Computed values

According to DFT (r2SCAN), Hg3STe2 (C2) has a volume per atom of 30.8 A^3/atom.
According to DFT (PBEsol), HfIr2Pt (No. 65) has a volume per atom of 15.3 A^3/atom.
According to MACE-MPA-0 (machine-learned potential), CaNiSi2 (No. 194) has a volume per atom of 17.4 A^3/atom.
According to DFT (PBEsol), TaNi4 (No. 87) has a volume per atom of 11.6 A^3/atom.
At the r2SCAN+rVV10 level, HfPtS3Se (Cm) shows a volume per atom of 21.8 A^3/atom.
According to DFT (PBEsol), CaCoMnGe2 (No. 119) ((001) plane strained biaxially by +1.5%) has a volume per atom of 16.4 A^3/atom.
According to hybrid DFT (HSE06), HfPtPdCu (I-4m2) (+0.8% biaxial strain in the (001) plane) has a volume per atom of 15.5 A^3/atom.
At the DFT (r2SCAN) level, RbLiZnS2 (No. 15) ((100) plane strained biaxially by +4.5%) shows a volume per atom of 23.2 A^3/atom.
According to HSEsol, Li2AuAs (No. 194) has a volume per atom of 16.4 A^3/atom.
At the DFT (r2SCAN) level, pyrochlore-type scandium pyrosilicate (under 8 GPa pressure) shows a volume per atom of 8.8 A^3/atom. Experimentally, Sc2Si2O7 (C2/m) at ambient pressure has a volume of 11.47 Å³/atom (diffraction).
At the DFT (LDA) level, Cs2NaScH6 (No. 225) shows a volume per atom of 16.5 A^3/atom.
According to hybrid DFT (HSE06), Be3Zn2Se2Te3 (No. 160) has a volume per atom of 22.7 A^3/atom.
At the hybrid DFT (HSE06) level, orthorhombic PtSi (Pnma) (-1% uniaxial strain along [001]) shows a volume per atom of 14.9 A^3/atom. Measurements on unstrained PtSi (Pnma) find a volume of 14.95 Å³/atom (diffraction).
At the HSEsol level, AgHg2GaTe4 (No. 121) ((001) plane strained biaxially by +2.4%) shows a volume per atom of 32.2 A^3/atom.
At the DFT (PBEsol) level, ZrIr2Ni (No. 123) shows a volume per atom of 14.5 A^3/atom.
At the rVV10 level, 1T-silicon ditelluride ((0001) plane strained biaxially by -1.2%) shows a volume per atom of 28.3 A^3/atom.